Measurements on bulk LuN (Fm-3m) find a smallest direct gap of 1.6 eV (optical interband edge). At the HSE06+D3(BJ) level, the (110) surface of LuN in Fm-3m (10.1 Å thick film) shows a calculated min. direct gap of 1.616 eV. At the HSE06@PBE level, the (010) surface of Cd2ZnSSe2 in Cm (4.2 Å film) shows a calculated min. direct gap of 2.981 eV. According to PBEsol, marcasite-type FeSe2 in Pnnm (remark: doubtful) has a calculated min. direct gap of 0.799 eV. At the PBE level, the (100) surface of SrCaTi2O6 in I-42m (5.4 Å film) shows a calculated min. direct gap of 3.279 eV. At the PBE+D3(BJ) level, Cd3HgCl5Br3 in Cm shows a calculated min. direct gap of 2.379 eV. According to HSE06, a nanosheet of ordered MoS<sub>1.5</sub>Se<sub>0.5</sub> in P2<sub>1</sub>/m (3 monolayers) has a calculated min. direct gap of 1.988 eV. At the PBE level, the (010) surface of SnGeSi in Cm (H-terminated 8.4 Å slab) shows a calculated min. direct gap of 1.195 eV. At the HSE06@PBE level, the (001) surface of Al2Si2O7 in C2/c (4.4 Å film) shows a calculated min. direct gap of 5.571 eV. Experimentally, bulk LiCl (NaCl structure, Fm-3m) has a band gap of 9.5 eV (approximate value). At the LDA level, the (110) surface of rocksalt LiCl (9.0 Å thick film) shows a calculated min. direct gap of 4.915 eV. According to r²SCAN, the (100) surface of Sr<sub>2</sub>ZrTiO<sub>6</sub> in I4/m (8.4 Å thick film) has a calculated min. direct gap of 3.360 eV. At the HSE06@PBE level, Ga3As2Sb in Cc shows a calculated min. direct gap of 0.893 eV. According to r²SCAN+D3(BJ)-ATM, K<sub>2</sub>TiF<sub>6</sub> in P-3m1 has a calculated min. direct gap of 5.485 eV.